formula; symmetry; system; measured; theory; remark; result
Sr4ZnCdSi4O2S12; P-4; under uniaxial strain of +2% in the [100] direction; -; DFT-PBEsol; doubtful; harmonic mean of the directional hole effective masses 1.201 m_0
CrCu7; Fm-3m; -; -; hybrid DFT (HSE06); -; bulk modulus B 116 GPa
Ti3MoCu2 intermetallic; P-3m1; -; -; PET-OMat-S (machine-learned potential); -; min. optical phonon freq. at Γ (imag. as negative) 93.95 1/cm
Pt3GeS4; Pmm2; -; -; SevenNet-l3i5 (machine-learned potential); doubtful: it relaxed to a cell whose proportions differ from the given one's by over 8%; min. optical phonon freq. at Γ (imag. as negative) -26.39 1/cm
K2Ge2Br4ICl; Pm; -; -; DFT (r2SCAN); doubtful; harmonic mean of the directional hole effective masses 1.520 m_0
IrGe2 (iridium germanide); Fm-3m; -; -; DFT (r2SCAN); -; atomic volume 17 Å3/atom
tetragonal YNbO4; I41/a; -; YNbO4 (C2/c): band gap = 4.1 eV (powder, absorption edge and luminescence excitation); LC-ωPBE; -; "calculated E_g (direct) 11.29 eV; median photon energy of the optical transitions 15.94 eV"
V2Au intermetallic; C2/m; -; -; WC; -; electronic density of states near the Fermi level (within about 0.2 eV) 0.986 states/eV per atom